SrInGaSnO₆ (space group R3)
functional: r2SCAN+D3(BJ)-ATM
atomic volume: 13 A^3/atom

ZrGeSiN₄ (space group Imma)
functional: PET-OMat-S (machine-learned potential)
atomic volume: 11 A^3/atom

InB₃Sb₄ (space group R3m), at a pressure of 10 GPa
functional: r²SCAN
atomic volume: 19 A^3/atom

Ge₃Pb₂C₃ (space group Fmm2)
functional: r²SCAN
atomic volume: 18 A^3/atom

TiV₂Ru (space group F-43m), at a pressure of 6 GPa
functional: mBEEF
atomic volume: 13 A^3/atom

HfSnO4 (space group P-421m)
functional: BLYP
atomic volume: 13 A^3/atom

beta′-CuZn
functional: rev-vdW-DF2
atomic volume: 13 A^3/atom
experiment: volume 12.77 Å³/atom (diffraction)

zinc-blende BeSe (space group F-43m), at 10 GPa
functional: r²SCAN
atomic volume: 16 A^3/atom

RbK₃N₄F₂ (space group Cm)
functional: GGA-PBEsol
atomic volume: 19 A^3/atom

ScKSe2 (space group R3m)
functional: optB88-vdW
atomic volume: 29 A^3/atom

Cd₃HgTe₄ (space group R3m), at a pressure of 0.5 GPa
functional: PET-MAD-S 1.6 (machine-learned potential)
atomic volume: 35 A^3/atom

La₂Co₄B₂SiGe (space group Amm2)
functional: r2SCAN+rVV10
atomic volume: 15 A^3/atom

CdBe₃S₃Se (space group Pmm2)
functional: TM
atomic volume: 17 A^3/atom

half-Heusler ZrCoBi, -1% uniaxial deformation along [110]
functional: r²SCAN
atomic volume: 20 A^3/atom

Na2HgF5 (space group P4/mmm)
functional: GGA-PBEsol
atomic volume: 18 A^3/atom

LaMn₂AlGaB (space group P4mm)
functional: SevenNet-0 (machine-learned potential)
atomic volume: 16 A^3/atom